NbMoN2 in P3m1, (11-20) facet, 7.3 Å thin film by PBE -> DOS within ~0.2 eV of EF 0.623 states/eV per atom
FeIr3 in Pm-3m, (111) facet, 6.5 Å thin film by PET-MAD-S 1.6 (machine-learned potential) -> surface energy σ 2.7 J/m^2
α-magnesium antimonide, neutral v_{Sb}, supercell of 30 atoms by B3LYP -> largest atomic spin magnetic moment 0.022 μB
InAlAsSb in R3m, (11-20) surface, 3.9 Å film by PBEsol -> ionization potential 4.9 eV
GeSn2N4 in P21/m, (010) surface, 6.6 Å film by PBEsol -> surface energy σ 1.6 J/m^2
Bi2SeTe2 in R3m, ultrathin sheet, 2-layer slab by PBE+D3(BJ) -> calculated Eg 0.6 eV [lab value: bulk Bi2SeTe2 (R-3m): band gap = 0.3 eV]
ScLuO3 in C2/m by PW91 (remark: doubtful: it includes the strain energy of another functional's geometry) -> formation energy -3.6 eV per atom
TaW2SnSe3S5 in P3m1 by PBE+D3(BJ) -> DOS within ~0.4 eV of EF 0.323 states/eV per atom
NaHg in Cmcm by PET-OMat-S (machine-learned potential) -> formation energy -0.3 eV per atom [lab value: formation enthalpy = -47.3 kJ/mol (powder, 291 K, calorimetry)]
Y3Ru in Pnma by PBEsol -> V/N 26 A^3/atom
AlGaB4N6 in Pm, neutral v_{B} (site 3 of 4), pure-element reservoirs, 24-atom supercell by r2SCAN -> energy of formation 7.3 eV
NbWMo2 in Cmm2, (010) facet, 4.5 Å thin film by WC -> DOS within ~0.2 eV of EF 0.946 states/eV per atom
germanium selenide, ultrathin sheet by LDA -> ionization potential 4.4 eV
cubic SrTiO3 in Pm-3m, neutral Sr vacancy, 40-atom cell, from the pure elements by TPSS (remark: doubtful: it includes the strain energy of another functional's geometry) -> energy of formation 8.7 eV
zinc germanium nitride in R3m, Ag_{Zn}, 1/7 substitution by MACE-MPA-0+D3(BJ) (machine-learned potential) -> energy of substitution 2.9 eV
LiCuS in P63/mmc, (11-20) facet, 9.7 Å thin film by PBE -> electron affinity χ 3.4 eV